CoCd in P-6m2, on the lattice of CoZn / optB86b-vdW / density of states N(E) averaged over approximately E_F ± 0.2 eV: 1.206 states/eV per atom / average Fermi velocity: 2.399 10⁵ m/s / spin polarization around the Fermi energy: -54.14 % / maximum local spin moment: 1.039 μB
HfVS4 in P-4m2 / MACE-MPA-0 (machine-learned potential) (remark: doubtful) / atomic volume: 18 Å³/atom
Al₆PAs₂Sb₃ in P3m1, no. 156, under biaxial strain of +1.5% in the (0001) plane / DFT-LDA / atomic volume: 26 Å³/atom
GeSb₂Te₄ (GST124), atomically thin sheet / HSE06@PBE / calculated energy band gap: 1.0 eV
NbSiC₂ in P3m1, no. 156 / GGA-PBEsol / C33: 385.5 GPa / C44: 34.11 GPa / Poisson's ratio (Hill): 0.343 / longitudinal sound speed in the polycrystalline material: 7.770 km/s / shear sound speed (polycrystalline): 3.796 km/s / Θ_D (elastic): 553.1 K
Li2MgGa in P63/mmc / GGA-PBEsol / lowest zone-center optical phonon frequency (negative if imaginary): 36.23 cm⁻¹
Ge₂CO₂ in I4̄m2, no. 119, (001) plane strained biaxially by -3%, remaining dimensions unchanged / PBE+D3(BJ) / mean distance to the closest neighbouring atom: 1.824 Å / shortest O–neighbor distance in the first coordination shell: 1.801 Å / longest O bond length in the first coordination shell: 1.801 Å
4H-silicon carbide in P6₃mc, no. 186, initially P63mc / GGA-PBE / atomic volume: 10 Å³/atom [experiment: SiC (R3m): volume = 10.33 Å³/atom (diffraction)]
alpha-cristobalite silica in P4₁2₁2, no. 92 / PBE+D3 (remark: doubtful: it includes the strain energy of another functional's geometry) / energy relative to the P3221 phase: 26.70 meV/atom
ordered Ta₀.₄Nb₀.₆N in P6̄m2, no. 187, under biaxial strain of -0.75% in the (0001) plane / PET-OMat-S (machine-learned potential) / atomic volume: 11 Å³/atom
HfPtS2Se2, sheet, +1.6% biaxial strain in its plane / SCAN / hole effective mass (harmonic mean over directions): 0.375 mₑ / E(ε) − E(0): 4.650 meV/atom / mean in-plane 2D stress (positive = tensile): 1.287 N/m
face-centered cubic titanium / AM05 / density of states N(E) averaged over approximately E_F ± 0.2 eV: 1.645 states/eV per atom / average Fermi velocity: 3.553 10⁵ m/s / Hill-averaged shear modulus G_H: 38.33 GPa / Young's modulus E in the Hill approximation: 103.3 GPa / C11: 138.7 GPa / C12: 99.50 GPa [experiment: Ti (P63/mmc): shear modulus = 45 GPa (298 K, annealed); Ti (hcp, P63/mmc): Young's modulus = 117 GPa]
PdCoB₂ in P2₁/m, no. 11 / PET-OMat-S (machine-learned potential) / lowest zone-center optical phonon frequency (negative if imaginary): 107.3 cm⁻¹
WSSe, atomically thin sheet, uniaxial ΔL/L_0 = +3% along the in-plane direction orthogonal to a shortest lattice vector / RPBE / m_e*: 0.35 mₑ
SeO₂ (selenium dioxide) in Pmc2₁, no. 26, under biaxial strain of -1% in the (001) plane / PBE+D3(BJ) (remark: doubtful) / m_e*: 1.08 mₑ
ZnTe5 in Pmna / PET-OMAD-S (machine-learned potential) / atomic volume: 28 Å³/atom
Sc₂BiAlO₆ in P6̄m2, no. 187 / SevenNet-0 (machine-learned potential) / ΔH_f: -2.6 eV/atom
TiWO₅ in I4mm, no. 107 / DFT-LDA / calculated minimum vertical band gap: 0.565 eV
AgCoO2 in R-3m, +1.5% uniaxial strain along [0001] / PBE+U (remark: without LO-TO splitting) / highest Γ-point phonon frequency: 629 cm⁻¹
O3-NaCoO2 in R-3m / LDA+U / calculated minimum vertical band gap: 2.431 eV
AuGaTe₂ in Cmmm, no. 65, P4/mmm ordering, 67% unlike pairs / GGA-PBE (remark: doubtful: the k-mesh, or the interpolation on it, may be too coarse) / density of states N(E) averaged over approximately E_F ± 0.4 eV: 0.484 states/eV per atom
Sc₂AlN₃ in Immm, no. 71 / r²SCAN / ΔH_f: -1.9 eV/atom
Ti₃CN₂ in C2/m, no. 12 / GGA-PBEsol / unit-cell edge length a: 15.56 Å / unit-cell edge length b: 2.996 Å / unit-cell edge length c: 5.185 Å / density: 5.353 g/cm3 / mean distance to the closest neighbouring atom: 2.107 Å / β (conventional cell): 109.5 degrees
Sn₂Pt₂S₇Se in Cm, no. 8, +3% uniaxial deformation along [100] / optB88-vdW / calculated energy band gap: 1.1 eV